Computed values

Calculations on GeKP [R3m, no. 160] with DFT-PBEsol yield a volume per atom of 24.7 Å^3/atom.

With DFT-PBEsol, we obtain for ClF2Na3 [P-3m1, no. 164] a volume per atom of 15.3 Å^3/atom.

Calculations on Ag3AsSe4 [P-43m, no. 215] with AM05 yield a volume per atom of 26.4 Å^3/atom.

Calculations on AlIrZn2 intermetallic [I-4m2, no. 119] with DFT-PBEsol yield a volume per atom of 13.6 Å^3/atom.

With MACE-MPA-0 (machine-learned potential), we obtain for barium strontium indium oxide (BaSrIn2O6) [Fm-3m, no. 225] a volume per atom of 15.4 Å^3/atom.

With DFT-r2SCAN, we obtain for Au2CaGeSe2Te2 [C2, no. 5] (remark: doubtful: the cells may differ in a second way, such as a distortion that only some of them made, so their differences needn't come from the stated change) a volume per atom of 30.2 Å^3/atom.

Calculations on calcium lanthanum sulfide (CaLaS2) [R-3m, no. 166] with OFR2 yield a volume per atom of 23.5 Å^3/atom.

When unstrained Al5C3N (P63mc) is measured, the volume is 11.22 Å³/atom (diffraction). With DFT-PBEsol, we obtain for Al5C3N [P63mc] (+1% biaxial strain in the (0001) plane) a volume per atom of 11.5 Å^3/atom.

With OFR2, we obtain for VRu2 [Immm] (-1.6% biaxial strain in the (100) plane) a volume per atom of 13.2 Å^3/atom.

In experiments on TaSe2 (P63/mmc) at ambient pressure, the volume is 21.67 Å³/atom (diffraction). With HSE06+D3(BJ), we obtain for 3R-tantalum diselenide [R3m, no. 160] (under an applied pressure of 4 GPa) a volume per atom of 19.3 Å^3/atom.

Calculations on lead phosphide (PbP) [P-3m1, no. 164] with r²SCAN+D3(BJ) yield a volume per atom of 23.8 Å^3/atom.

With DFT (LDA), we obtain for SrSnTe2 [R-3m] a volume per atom of 33.4 Å^3/atom.